First-principles data

Crystal; Space group; Case; experimental value; Method; Remark; Calculated smallest valence-to-conduction band gap at the same k-point [eV]
In₃BP₄; P4̄3m; -; -; PBEsol; -; 0.953
SnSi₇C₈; Cm; shear strain of +1.5% between the [001] and [010] directions; -; r2SCAN; -; 2.026
n = 2 Ruddlesden–Popper Sr₃Ti₂O₇; -; -2.4% strain applied along the [110] axis; -; LAK; -; 2.779
InGaN2; P3m1; -0.5% uniaxial strain along [11-20]; In0.5Ga0.5N (alloy, wurtzite, P63mc): band gap = 1.75 eV (film, 295 K, optical absorption); GW (G₀W₀@PBE); -; 0.860
Sc₂InGaO₆; P6̄m2; -; -; PBEsol0; -; 4.877
anatase-type ZrO₂; I4₁/amd; under biaxial strain of +2% in the (001) plane, other dimensions fixed; unstrained ZrO2 (monoclinic, P21/c): smallest direct gap = 5.3 eV (electron energy loss spectroscopy); PBE; -; 3.764
InGaO₃; I4/mcm; -; InGaO3 (β-Ga2O3 type, C2/m): band gap = 3.3 eV (approximate); r2SCAN; -; 1.007
ZrSn₃S₈; -; 2D sheet; -; HSE06; -; 2.067
Cd₄HgS₅; I4̄; -; -; r2SCAN; -; 1.214
alpha-Ag₃VO₄; -; biaxial ε_∥ = -2.25%, (001) plane; -; r2SCAN; -; 1.510
BaCu₂SnSe₄; Ama2; under biaxial strain of -3% in the (001) plane, other dimensions fixed; unstrained BaCu2SnSe4 (orthorhombic, Ama2): band gap = 1.72 eV; HSEsol; -; 1.424
BiSbTe₃; C2/m; -; -; HSE06; -; 0.289
Pb₂ZrTiO₆; P4mm; -3% strain applied along the [110] axis; -; revPBE; -; 2.228
Sc4In2AlN7; R3m; +0.75% uniaxial strain along [0001]; -; PBE; -; 1.685
Ga₃PAs₂; Imm2; -; -; GW (G₀W₀@PBEsol); -; 1.362
SnSiO₄; C2; biaxial ε_∥ = +2.4%, (010) plane; -; GW (G₀W₀@PBE); -; 4.722
InAl₃Sb₄; Amm2; +2% strain applied along the [001] axis; -; HSE06@PBE; -; 1.247
Pb₂HfSnO₆; P4/mmm; -; -; HSE06@PBE; -; 3.623
InTe; P63/mmc; -3.6% biaxial strain in the (0001) plane; InTe (P63/mmc): band gap = 2.1 eV (film, 1 layer, scanning tunnelling spectroscopy); PBEsol+D3; -; 0.870
HfPtS₄; P2/m; -4.5% [001] uniaxial strain, lateral dimensions fixed; -; HSE06@PBE; -; 1.590
Ba₂ZrTiO₆; Amm2; biaxial ε_∥ = +1%, (001) plane; -; PBEsol; -; 3.041
InGaS2; R3m; on the lattice of InGaSe2; -; PBEsol+D3(BJ); -; 0.499
NbCl₂Br₂; Cm; pressurized to 3 GPa; -; HSE06@PBE; -; 1.730
BiBr; C2/m; -; -; GW (G₀W₀@PBE); doubtful: the step to a band edge, which was taken from another method's bands, may not hold here; 1.426